First-principles data

Li-Pt compound Li2Pt in P63/mmc by LDA -> volume 12.5 Å³/atom [experimental value: Li2Pt (P6/mmm): volume 13.46 Å³/atom (diffraction)]
HfTiO4 in P21, -1.6% biaxial strain in the (001) plane by PBEsol -> volume 10.3 Å³/atom
Co2InSb in P21, -1.5% uniaxial strain along [001] by r2SCAN -> volume 15.3 Å³/atom
simple cubic Bi in Pm-3m by r²SCAN+D4 -> volume 34.1 Å³/atom [experimental value: Bi (R-3m): volume 34.99 Å³/atom (4 K, diffraction)]
Cd6S3Se2Te in Cm, -0.8% uniaxial strain along [010] by PBEsol -> volume 27.3 Å³/atom
calcium titanium cadmium antimonide CaTiCd4Sb4 in P2/m by PBEsol -> volume 25.9 Å³/atom
Ni-Ag compound NiAg in R-3m, under an applied pressure of 1.5 GPa by PBEsol -> volume 13.4 Å³/atom
Al3PAs2 in I-4m2 by LAK -> volume 22.6 Å³/atom
Zn2SiGeAs4 in Pc by MACE-MPA-0 (machine-learned potential) -> volume 23.0 Å³/atom
GeSiCSn in P3m1 by rev-vdW-DF2 -> volume 18.9 Å³/atom
nickel oxide NiO in Fm-3m, (001) in-plane biaxial strain of +1.5% by rev-vdW-DF2 (remark: not the ground state) -> volume 9.1 Å³/atom [experimental value: unstrained NiO (Fm-3m): volume 9.08 Å³/atom (diffraction)]
Cs3LuH3Br3 in R3m, under an applied pressure of 1 GPa by PET-OMat-S (machine-learned potential) -> volume 31.6 Å³/atom
ordered GeS0.2Te0.8 in I4/mmm, under an applied pressure of 1 GPa by PBE -> volume 25.4 Å³/atom
Be-Mg compound Be3Mg in P-6m2 by PBEsol -> volume 11.5 Å³/atom
W2Mo in Cmme, +3.6% biaxial strain in the (001) plane by LDA -> volume 16.0 Å³/atom
sodium iron arsenide NaFeAs in P4/nmm by PBEsol -> volume 17.1 Å³/atom
tantalum vanadium oxide TaVO5 in Pnma, (001) in-plane biaxial strain of -1.2% by r2SCAN -> volume 16.4 Å³/atom [experimental value: unstrained TaVO5 (Pnma): volume 16.19 Å³/atom (diffraction)]
ferberite (FeWO4) in P2/c, under uniaxial strain of -2% in the [001] direction by PET-OMat-S (machine-learned potential) -> volume 11.8 Å³/atom [experimental value: unstrained FeWO4 (P2/c): volume 11.25 Å³/atom (diffraction)]
aluminum arsenide AlAs, under uniaxial strain of +0.75% in the [111] direction by PBE -> volume 23.7 Å³/atom [experimental value: unstrained AlAs (F-43m): volume 22.67 Å³/atom (diffraction)]
Ni-Cu-Al compound NiCuAl4 in P4/mmm by PBEsol -> volume 15.4 Å³/atom
ordered Mg0.5Zn0.5O in Pm by PBEsol -> volume 11.9 Å³/atom
zirconium tantalum titanium silicide ZrTaTi2Si4 in Pmmm by PBE -> volume 16.0 Å³/atom
InBAlN3 in P3m1 by PET-OMat-S (machine-learned potential) -> volume 10.8 Å³/atom
thallium barium copper oxide Tl2Ba2CuO6 in Cmce, (001) in-plane biaxial strain of -2.4% by PBE -> volume 16.2 Å³/atom [experimental value: unstrained Tl2Ba2CuO6 (Cmce): volume 15.87 Å³/atom (diffraction)]